{"formula": "Sn4SbAs3", "sg": "Pm-3m", "xc": "PET-OMAD-S (machine-learned potential)", "shear modulus (VRH average) [GPa]": 27.78, "Hill-averaged Young's modulus [GPa]": 72.90, "maximum zone-centre phonon frequency ω_max of the modelled cell [1/cm]": 165.2, "Poisson's ratio ν_H in the Hill approximation": 0.312, "longitudinal sound speed in the polycrystalline material [km/s]": 3.828, "transverse wave speed c_T in a polycrystalline solid [km/s]": 2.001}
{"formula": "cubic Na4H3I", "sg": "Pm-3m, cubic", "xc": "PBE", "atomic volume [Å³ per atom]": 23}
{"formula": "hexagonal BP", "sg": "P-6m2, hexagonal", "xc": "PET-OMat-S (machine-learned potential)", "atomic volume [Å³ per atom]": 10, "measured": "BP (F-43m): volume 11.77 Å³/atom (diffraction)"}
{"formula": "hexagonal GaBNAs", "sg": "P-6m2, hexagonal", "case": "(0001) biaxial strain, ε = -0.5%", "xc": "PBE+D3(BJ)", "unit-cell parameter a [Å]": 3.277, "c-axis lattice parameter [Å]": 6.682, "theoretical density [g/cm³]": 4.529, "avg. NN distance r_NN [Å]": 1.892, "smallest first-neighbour distance of nitrogen [Å]": 1.892, "longest N bond length in the first coordination shell [Å]": 1.892}
{"formula": "cubic ZnIn2O4", "sg": "Fd-3m, cubic", "case": "fixed ZnGa2O4 cell", "xc": "HSE06@PBE", "calculated minimum direct band gap [eV]": 4.030}
{"formula": "zircon-type HfSiO4", "case": "under 6 GPa", "xc": "PBEsol", "remark": "doubtful", "electron band mass [m0]": 1.62}
{"formula": "Al2PAs", "sg": "P-4m2", "case": "+2% biaxial strain in the (001) plane", "xc": "r2SCAN", "remark": "doubtful", "electron band mass [m0]": 0.29}
{"formula": "Sr2NI", "sg": "R-3m", "xc": "PBEsol", "compression modulus [GPa]": 47}
{"formula": "3C-SiC", "sg": "F-43m", "xc": "PET-OMAD-S (machine-learned potential)", "shear modulus (VRH average) [GPa]": 173.5, "Hill-averaged Young's modulus [GPa]": 409.3, "elastic stiffness constant C11 [GPa]": 370.3, "elastic stiffness constant C12 [GPa]": 134.1, "elastic stiffness constant C44 [GPa]": 224.6, "Poisson's ratio ν_H in the Hill approximation": 0.179, "measured": "shear modulus 191 GPa (β), Young's modulus 400 GPa (β, ceramic), C11 390 GPa (cubic), C12 132 GPa (give or take 10), C44 236 GPa, Poisson's ratio 0.14 (3C (β))"}
{"formula": "B1 LiCl", "case": "(001) biaxial strain, ε = +2.4%", "xc": "GW (G₀W₀@LDA)", "calculated minimum direct band gap [eV]": 8.972, "measured": "unstrained LiCl (NaCl structure, Fm-3m): band gap 9.4 eV"}
{"formula": "AlNi", "sg": "R-3m", "xc": "r2SCAN", "remark": "doubtful: it includes the strain energy of another functional's geometry", "formation energy from the elements [eV atom⁻¹]": -0.4, "measured": "AlNi (cubic, Pm-3m): formation enthalpy -118.4 kJ/mol (298 K)"}
{"formula": "LiZnP", "sg": "F-43m", "case": "at 12 GPa", "xc": "PBEsol", "harmonic average of the effective mass of holes over crystal directions [m0]": 0.226}
{"formula": "zinc-blende SiGe", "sg": "F-43m, cubic", "case": "(001) biaxial strain, ε = -1%", "xc": "GFN1-xTB (tight binding)", "calculated minimum direct band gap [eV]": 1.840}
{"formula": "hexagonal LuCdGe", "sg": "P63mc, hexagonal", "xc": "MACE-MPA-0 (machine-learned potential)", "remark": "doubtful: it relaxed to a cell whose proportions differ from the given one's by over 8%; without LO-TO splitting", "highest optical phonon frequency at Γ [1/cm]": 198}
{"formula": "tetragonal ScInN2", "sg": "P4/mmm, tetragonal", "case": "(001) biaxial strain, ε = -2%", "xc": "WC", "calculated band gap [eV]": 0.6}
{"formula": "rock-salt TiN", "xc": "PBEsol", "remark": "doubtful", "bulk resistivity at room temperature [micro-ohm cm]": 14, "measured": "resistivity 21.7 μΩ cm (fcc, 293 K)"}